Q: What does r2SCAN+rVV10 give for LiF·2H2O in C2?
A: The volume per atom is 8 Å³/atom.

Task: estimate the r2SCAN+rVV10 result for CsMn4PSe3 in Amm2.
Answer: volume per atom 28 Å³/atom

Task: estimate the r2SCAN+rVV10 result for Li2AuBr3 in No. 166.
Answer: volume per atom 23 Å³/atom

Task: estimate the r²SCAN result for K2PoO3 in No. 173.
Answer: volume per atom 20 Å³/atom

Q: What does r2SCAN+rVV10 give for CoO2H in No. 12 (no spin)?
A: The volume per atom is 8 Å³/atom.
As measured, CoO2H (P63/mmc) has a volume of 7.77 Å³/atom (diffraction).

Q: What does r²SCAN give for ZrMn4P2 in No. 129?
A: The volume per atom is 15 Å³/atom.

Task: estimate the r²SCAN result for YbGa in No. 63.
Answer: volume per atom 24 Å³/atom
Measurements on YbGa (P4/mmm) find a volume of 22.97 Å³/atom (diffraction).

Task: estimate the r2SCAN+rVV10 result for BaGa2Te4 in P4/nbm.
Answer: volume per atom 35 Å³/atom